Simulation summary

Ga2AsCl [Pmn21], -2% biaxial strain in the (001) plane by DFT (PBEsol) (remark: without LO-TO splitting) => highest phonon wavenumber at q = 0 (without LO–TO splitting) 294 1/cm
lithium scandate [P41212] by DFT (PBEsol) (remark: without LO-TO splitting) => highest phonon wavenumber at q = 0 (without LO–TO splitting) 693 1/cm
hafnium diselenide [P21/c], (100) biaxial strain, ε = -2% by DFT (r2SCAN) (remark: without LO-TO splitting) => highest phonon wavenumber at q = 0 (without LO–TO splitting) 252 1/cm
orthorhombic calcium chloride [Pnnm] by PET-OMAD-S (machine-learned potential) (remark: without LO-TO splitting) => highest phonon wavenumber at q = 0 (without LO–TO splitting) 246 1/cm
Sr2CuTeO6 [Fm-3m] by MACE-MPA-0 (machine-learned potential) (remark: without LO-TO splitting) => highest phonon wavenumber at q = 0 (without LO–TO splitting) 656 1/cm [measured: Sr2CuTeO6 (I4/m): highest zone-centre phonon 750.6 cm⁻¹ (polycrystal, 295 K, Raman)]
AlGaN2 [P3m1] by DFT (r2SCAN) (remark: without LO-TO splitting) => highest phonon wavenumber at q = 0 (without LO–TO splitting) 723 1/cm
wurtzite mercury telluride [P63mc] by DFT (r2SCAN) (remark: without LO-TO splitting) => highest phonon wavenumber at q = 0 (without LO–TO splitting) 134 1/cm [measured: HgTe (zinc blende, F-43m): highest zone-centre phonon 116 cm⁻¹ (film, 1.5 K, resonant Raman scattering)]
CoCu2Al [R3m] by MACE-MPA-0 (machine-learned potential) (remark: without LO-TO splitting) => highest phonon wavenumber at q = 0 (without LO–TO splitting) 289 1/cm
AlGa3P2Sb2 [Pmm2] by PET-OMAD-S (machine-learned potential) (remark: without LO-TO splitting) => highest phonon wavenumber at q = 0 (without LO–TO splitting) 389 1/cm
Cd2RbAsS [I-4m2] by PET-OMAD-S (machine-learned potential) (remark: without LO-TO splitting) => highest phonon wavenumber at q = 0 (without LO–TO splitting) 315 1/cm
NbKH3 [Pm-3m], (111) biaxial strain, ε = +2% by DFT (PBE) (remark: without LO-TO splitting) => highest phonon wavenumber at q = 0 (without LO–TO splitting) 1222 1/cm
tellurium-I, external pressure of 1.5 GPa by PET-OMat-S+D3(BJ) (machine-learned potential) (remark: without LO-TO splitting) => highest phonon wavenumber at q = 0 (without LO–TO splitting) 140 1/cm [measured: Te (P3221) at ambient pressure: highest zone-centre phonon 141 cm⁻¹ (Raman at room temperature)]
GaBAsSb [P3m1] by PET-MAD-S 1.6 (machine-learned potential) (remark: doubtful: it relaxed to a cell whose proportions differ from the given one's by over 8%; without LO-TO splitting) => highest phonon wavenumber at q = 0 (without LO–TO splitting) 657 1/cm
Ge3Si [C2/m], uniaxial ε_[001] = +3%, ε_⊥ = 0 by GFN1-xTB (tight binding) (remark: without LO-TO splitting) => highest phonon wavenumber at q = 0 (without LO–TO splitting) 393 1/cm
Ga4MgCdO8 [F-43m] by MACE-MPA-0 (machine-learned potential) (remark: without LO-TO splitting) => highest phonon wavenumber at q = 0 (without LO–TO splitting) 701 1/cm
CsCl-type nickel monoaluminide, (110) biaxial strain, ε = -0.8% by EAM (force field) (remark: without LO-TO splitting) => highest phonon wavenumber at q = 0 (without LO–TO splitting) 338 1/cm